DFT results

[revPBE+D3(BJ)] SrAuSi3 [I4mm], +1.5% biaxial strain in the (001) plane: cell volume per atom = 19.0 Å³ per atom
[PBEsol] Rb₄KNaAu₂O₂ [P4/mmm, no. 123], -1.5% (001) biaxial strain: cell volume per atom = 28.9 Å³ per atom
[LDA] boron nitride [P6̄m2, no. 187], +1.5% [112̄0] uniaxial strain: cell volume per atom = 8.8 Å³ per atom; vs experiment: unstrained BN (F-43m): volume 5.91 Å³/atom (diffraction)
[PBEsol] rock salt mercury selenide [Fm3̄m, no. 225]: cell volume per atom = 22.9 Å³ per atom; vs experiment: HgSe (F-43m): volume 27.98 Å³/atom (diffraction)
[optB88-vdW] Cu₂CdSnO₄ [I4mm, no. 107], P = 5 GPa: cell volume per atom = 12.0 Å³ per atom
[Stillinger-Weber (force field)] Zn₅Se₂Te₃ [R3m, no. 160], -3.6% (0001) biaxial strain: cell volume per atom = 25.1 Å³ per atom
[vdW-DF] bismuth [I4₁/amd, no. 141]: cell volume per atom = 36.7 Å³ per atom; vs experiment: Bi (R-3m): volume 35.38 Å³/atom (diffraction)
[PBEsol] stannite-type copper zinc germanium selenide, -1.5% (001) biaxial strain: cell volume per atom = 21.2 Å³ per atom; vs experiment: unstrained Cu2ZnGeSe4 (I-42m): volume 21.73 Å³/atom (diffraction)